cubic SrTiO3 (Pm-3m) by r²SCAN+U+rVV10 => elastic shear modulus 125 GPa, elastic modulus 308 GPa [lab value: shear modulus = 112.8 GPa (pulse-echo ultrasonics at ambient conditions), Young's modulus = 285 GPa]